- YCuTeS in Cm: DFT-PBEsol (remark: doubtful) total (electronic + ionic) dielectric constant 18.6
- monoclinic BaSrCaB$_2$O$_6$ in Cm: DFT-r2SCAN total (electronic + ionic) dielectric constant 12.0
- tetragonal ZnAlBO$_4$ in I$\bar{4}$, -0.8% biaxial strain in the (001) plane: DFT-PBEsol total (electronic + ionic) dielectric constant 7.0
- La2Sr2S3OCl2 in Pm: DFT-PBEsol total (electronic + ionic) dielectric constant 8.1
- rhombohedral RbMgZnBO$_3$Br$_2$ in R3: DFT-PBEsol total (electronic + ionic) dielectric constant 4.7
- SrNbNO2 in P4mm, +1.5% shear strain between [100] and [001]: DFT-r2SCAN total (electronic + ionic) dielectric constant 23.4
- tetragonal TaAsO$_5$ in P4/nmm, -3.6% uniaxial strain along [110]: DFT-r2SCAN total (electronic + ionic) dielectric constant 13.4
- orthorhombic CsO in Cmce: DFT-PBEsol total (electronic + ionic) dielectric constant 9.4
- monoclinic Ca$_4$Mg$_2$Sb$_3$As in Cm, on the lattice of Sr4Mg2Sb3As: DFT-r2SCAN total (electronic + ionic) dielectric constant 19.7
- zircon-type ScVO4 in I41/amd: r2SCAN+D3(BJ)-ATM total (electronic + ionic) dielectric constant 17.1
- monoclinic Ba$_6$S$_5$Te in C2/m: DFT-r2SCAN total (electronic + ionic) dielectric constant 14.0
- monoclinic RbKTl$_2$BrCl$_3$ in Pm: DFT-PBEsol total (electronic + ionic) dielectric constant 11.7
- Na2LiN9 in C2/m: DFT-r2SCAN total (electronic + ionic) dielectric constant 7.5
- Li2Ta2SeS3 in P3m1, -0.75% uniaxial strain along [1-100]: DFT-PBEsol total (electronic + ionic) dielectric constant 14.7
- cubic CaTiF$_6$ in Fm$\bar{3}$m, +1% uniaxial strain along [110]: DFT-r2SCAN total (electronic + ionic) dielectric constant 5.9
- tetragonal MgSe in P4$_2$/mnm, +1.6% biaxial strain in the (100) plane, other dimensions held: r2SCAN+D3(BJ) total (electronic + ionic) dielectric constant 6.6
- BeZn3S4 in P-43m, +0.8% uniaxial strain along [001]: DFT (LDA) total (electronic + ionic) dielectric constant 8.5
- tetragonal Ti$_2$Rh$_2$AsP in P$\bar{4}$m2: r2SCAN+D3(BJ) (remark: doubtful) total (electronic + ionic) dielectric constant 23.8
- Mg2Hf2GeO8 in C2: DFT-r2SCAN total (electronic + ionic) dielectric constant 14.6
- scheelite-type BaMoO$_4$, +1.5% biaxial strain in the (001) plane, other dimensions held: DFT-PBEsol total (electronic + ionic) dielectric constant 10.8; vs lab value: unstrained BaMoO4 (I41/a): static permittivity = 9.84 (microwave dielectric measurement)
- triclinic Sr$_2$In$_2$Al$_2$Te$_5$Se$_3$ in P1: DFT-PBEsol (remark: doubtful) total (electronic + ionic) dielectric constant 12.7
- monoclinic CaHfSi$_2$O$_7$ in C2: r2SCAN+D3(BJ) total (electronic + ionic) dielectric constant 10.8
- orthorhombic LaGaTe$_2$ in Pmc2$_1$: DFT-PBEsol (remark: doubtful) total (electronic + ionic) dielectric constant 25.0
- triclinic Ba$_3$As$_2$P$_4$N$_8$O$_6$ in P$\bar{1}$, -1.2% uniaxial strain along [001]: DFT-r2SCAN total (electronic + ionic) dielectric constant 11.2